CsCl-type CoSi (space group Pm-3m); DFT (PBE); magnetic moment per atom 0.28 Bohr magnetons per atom
HfZr3Mn8 (space group P3m1); DFT (PBEsol); magnetic moment per atom 0.31 Bohr magnetons per atom
Cr2SbTe (space group P-6m2, hexagonal), (11-20)-oriented surface, 6.0 Å thick layer; DFT (PBEsol); magnetic moment per atom 1.62 Bohr magnetons per atom
CrFeSeTe (space group P3m1, trigonal); DFT (PBEsol); magnetic moment per atom 1.00 Bohr magnetons per atom
hcp cobalt metal; DFT (PBEsol); magnetic moment per atom 1.65 Bohr magnetons per atom [experiment: saturation moment per atom = 1.72 μB (bulk)]
CoGeRuSi (space group P21, monoclinic), (100)-oriented surface, 4.6 Å thick layer; DFT (PBEsol); magnetic moment per atom 0.11 Bohr magnetons per atom
Nb (columbium), (110) film, approximately 12 Å thick, with V on the outermost Nb sites; DFT (PBEsol); magnetic moment per atom 0.54 Bohr magnetons per atom
A-type dieuropium trioxide; DFT (PBE); magnetic moment per atom 2.40 Bohr magnetons per atom
CrSnTe3, sheet; DFT (PBE); magnetic moment per atom 0.60 Bohr magnetons per atom
Nb2S8TaV, sheet; DFT (PBEsol); magnetic moment per atom 0.11 Bohr magnetons per atom
Ni5Y (space group P6/mmm, hexagonal); DFT (LDA); magnetic moment per atom 0.05 Bohr magnetons per atom
wolframite-type manganese(II) molybdate, (001)-oriented surface, 7.5 Å thick layer; LDA+U (remark: not the ground state); magnetic moment per atom 0.83 Bohr magnetons per atom
CoGeMn (space group P63/mmc, hexagonal), (11-20)-oriented surface, 4.0 Å thick layer; DFT (LDA); magnetic moment per atom 1.41 Bohr magnetons per atom
GdP2Pd2 (space group I4/mmm, tetragonal), (100)-oriented surface, 4.1 Å thick layer; DFT (PBE); magnetic moment per atom 1.38 Bohr magnetons per atom
tetrataenite (FeNi), (110)-oriented surface, 5.2 Å thick layer; DFT (PBE); magnetic moment per atom 1.79 Bohr magnetons per atom
CoCu (space group P-6m2, hexagonal), (11-20)-oriented surface, 3.7 Å thick layer; DFT (PBEsol); magnetic moment per atom 0.94 Bohr magnetons per atom
TiAu2, (001) film, about 13 Å thick, with Ag for the outermost Au; DFT (PBEsol) (remark: doubtful); magnetic moment per atom 0.24 Bohr magnetons per atom
ordered CrAs0.5Sb0.5 (space group Pmn21, orthorhombic), (100)-oriented surface, 3.6 Å thick layer; DFT (LDA); magnetic moment per atom 1.38 Bohr magnetons per atom
L10 iron platinum (space group P4/mmm, tetragonal), (110)-oriented surface, 5.7 Å thick layer; LDA (VWN); magnetic moment per atom 1.74 Bohr magnetons per atom
H4MnO2Cl2 (space group C2/m); DFT (r2SCAN) (remark: not the ground state); magnetic moment per atom 0.56 Bohr magnetons per atom
LiFeAs (lithium iron arsenide) (space group P4/nmm, tetragonal), (100)-oriented surface, 7.6 Å thick layer; DFT (PBE); magnetic moment per atom 0.52 Bohr magnetons per atom
Na2MnCl4 (space group Pbam), (010) surface, 5.9 Å film; BLYP; magnetic moment per atom 0.71 Bohr magnetons per atom
EuTiO3 (space group I4/mcm); PBEsol+U; magnetic moment per atom 1.40 Bohr magnetons per atom [experiment: saturation moment per atom = 1.346 μB (perovskite, slightly tetragonal at low temperature, powder, SQUID magnetometry)]
F2Fe2O8STe (space group C2, monoclinic); DFT (PBE) (remark: not the ground state); magnetic moment per atom 0.71 Bohr magnetons per atom